Computed values

[PW91] fluorite-type stannic oxide in Fm3̄m: energy of formation = -1.42 eV per atom [measured: SnO2 (rutile, P42/mnm): formation enthalpy = -138.8 kcal/mol]
[SCAN] In5Sb3As2 in I-4m2: energy of formation = -0.21 eV per atom
[MACE-MPA-0 (machine-learned potential)] monoclinic ordered Ta₀.₄Nb₀.₆C in C2/m: energy of formation = -0.59 eV per atom
[DFT-LDA] tetragonal Zn₄ZrP₂Bi₂ in P4/mmm: energy of formation = -0.02 eV per atom
[SevenNet-l3i5 (machine-learned potential)] rhombohedral ordered CdS₀.₂Te₀.₈ in R3m: energy of formation = -0.48 eV per atom
[GGA-PBEsol] monoclinic aluminum antimonide in Cm, relaxed from the Cm phase: energy of formation = 0.08 eV per atom [measured: AlSb (F-43m): formation enthalpy = -50.4 kJ/mol, or -0.261 eV per atom]
[DFT-LDA] cubic TiNi₂Al in Fm3̄m: energy of formation = -0.67 eV per atom
[GGA-PBEsol] rhombohedral KYO₂ in R3̄m: energy of formation = -2.84 eV per atom
[GGA-PBEsol] rhombohedral WIr₃O₈ in R3̄: energy of formation = -1.14 eV per atom
[PW91] monoclinic HfSnTe₂Se₂ in C2: energy of formation = -0.46 eV per atom
[SevenNet-0 (machine-learned potential)] orthorhombic zirconium orthosilicate in Pmc2₁: energy of formation = -2.81 eV per atom [measured: ZrSiO4 (zircon, I41/amd): formation enthalpy = -2033.4 kJ/mol, or -3.5125 eV/atom]
[MS2] TiNbVN3 in P-6m2, P-6m2 order with 14% unlike pairs (remark: doubtful: it includes the strain energy of another functional's geometry): energy of formation = -1.25 eV per atom
[PBE+U] trigonal Cu₆CrMn₂F₁₈ in P3̄m1: energy of formation = -2.18 eV per atom
[vdW-DF2] hexagonal tin carbide in P6₃mc (remark: doubtful: it includes the strain energy of another functional's geometry): energy of formation = 0.93 eV per atom
[GGA-PBEsol] TiMoS3 in P21/m: energy of formation = -1.20 eV per atom
[PBEsol+D3(BJ)] cubic NaLaSn₂O₆ in Fm3̄m (remark: doubtful: it includes the strain energy of another functional's geometry): energy of formation = -2.16 eV per atom